DFT results

cubic MgBe7C4 in P-43m, cubic; r²SCAN; polycrystalline transverse sound velocity: 7.631 km/s; θD from the mean sound velocity: 1277 K
monoclinic NiVO4 (110) surface in C2/c, monoclinic, 4.5 Å film; BLYP; magnetization M: 0.16 Bohr magnetons per atom
tetragonal LaYPo2 in P4/mmm, tetragonal; r²SCAN; mean density of states in a window of roughly ±0.4 eV centred on EF: 0.714 states/eV per atom; highest phonon frequency at q = 0 for the cell used in the calculation: 141.7 1/cm
hexagonal BaAl2Ga2O7 in P63/m, hexagonal; r²SCAN; incompressibility: 160 GPa
Cs2AgAuCl6 in I4/mmm; SevenNet-l3i5+D3(BJ) (machine-learned potential); mean atomic volume: 29.5 Å^3/atom [expt.: volume = 29.98 Å³/atom (diffraction)]
orthorhombic Sr7Pd2Ag2 in Imm2, orthorhombic; HSE03; mean density of states in a window of roughly ±0.4 eV centred on EF: 0.540 states/eV per atom
monoclinic Hf2Pt2S3Se5 in Cm, monoclinic; HSE06+D3; lattice parameter a: 12.09 angstrom; lattice parameter b: 7.317 angstrom; lattice parameter c: 6.044 angstrom; calculated density: 7.691 g/cm3; average nearest-neighbour interatomic distance: 2.457 angstrom; β (conventional cell): 90.32 °
monoclinic BiIn3Sb2Te9 in Cm, monoclinic, sheet, 2 layers; r²SCAN+rVV10+SOC; calculated smallest direct gap: 0.410 eV
V7Pd in I4/mmm, neutral V vacancy (next to 4 Pd and 10 V), 32-atom cell; r²SCAN+rVV10; mean density of states in a window of roughly ±0.4 eV centred on EF: 1.074 states/eV per atom
tetragonal VPd2Ag (110) surface in P4/mmm, tetragonal, 3.9 Å film; r²SCAN; magnetization M: 0.62 Bohr magnetons per atom
orthorhombic Ca3TaN3 (001) surface in Cmcm, orthorhombic, 12.7 Å film; HSE; average nearest-neighbour interatomic distance: 2.150 angstrom; film thickness measured between the outermost atomic centers: 10.44 angstrom; separation of the closest pair of atoms: 1.926 angstrom
half-Heusler TiPtGe in F-43m, cubic, Pt-site Lu (LuPt), 12.5% Lu; HLE16; total spin moment per cell: 3.001 μ_B
monoclinic MgZnSi2O6 in C2/c, monoclinic; rigid-ion Morse (force field); mean atomic volume: 11.1 Å^3/atom
tetragonal Ti2MoAu in P4/mmm, tetragonal, neutral Au vacancy defect (VAu), 32-atom cell; MGGAC; mean density of states in a window of roughly ±0.4 eV centred on EF: 0.827 states/eV per atom
orthorhombic ZrNb2Mo2 (001) surface in Cmcm, orthorhombic, 4.7 Å film; BEEF-vdW (remark: doubtful: it includes the strain energy of another functional's geometry); γ_surf: 2.25 J m-2
hexagonal V4SnC2Se in P-6m2, hexagonal; SevenNet-l3i5 (machine-learned potential) (remark: without LO-TO splitting); ω_max(Γ): 610 1/cm